Calculated properties

Crystal  Space group  System  Theory  Remark  Result  experiment
lead zirconate titanate 50/50 (Pb2ZrTiO6)  R3m  -  LDA  -  calculated energy gap 2.50 eV  -
FeTe2  P63/mmc  -  MACE-MPA-0 (machine-learned potential)  doubtful: it includes the strain energy of another functional's geometry  relative energy vs. the Pnnm polymorph 191.9 meV atom⁻¹  -
YSc2AlN4  I4/mmm  +3% uniaxial strain along [100], other dimensions held  PBEsol  -  average distance from each atom to its closest neighbor 2.139 Å; minimum first-shell distance around Sc 2.187 Å; first-shell Sc bond distance (max.) 2.359 Å  -
WReO6  P4/mbm  -  PBE  doubtful: it includes the strain energy of another functional's geometry  ΔHf -1.88 eV per atom  -
Cs2NaCr3F12  R-3m  -  PBE+U  -  ΔHf -3.12 eV per atom  -
In2GaSe2S  Cm  +2.4% biaxial strain in the (100) plane  PBE+D3(BJ)  -  elastic strain energy 4.509 meV atom⁻¹; ⟨σ∥⟩ (tension positive) 1.200 GPa  -
NaSr2LaTi4O12  P-42m  +1.6% biaxial strain in the (001) plane  revPBE+U  -  elastic strain energy 5.303 meV atom⁻¹; ⟨σ∥⟩ (tension positive) 4.224 GPa  -
cubic barium metatitanate  -  -  HSE06  -  calculated smallest direct gap 3.246 eV  band gap = 3.41 eV (thermal gap from high-temperature equilibrium conductivity (above 600 C), conductivity minimum vs PO2)
WMoS4  Pm  -  HSE06@PBE  -  calculated energy gap 1.34 eV  WMoS4 (alloy, P63/mmc): band gap = 1.4 eV (photoluminescence at ambient conditions)
Ti2NbVSi8  C222  +6.75% shear strain between [010] and [100]  r²SCAN  -  average DOS within approximately ±0.4 eV of the Fermi level 0.295 states/eV per atom  -
CsLuTi2O6  Amm2  at 3 GPa  r²SCAN  -  first-shell Cs bond distance (max.) 3.060 Å; ΔV/V0 -3.047 %  -
GaBNP  P-6m2  -  PBE+D3  -  ΔHf -0.10 eV per atom  -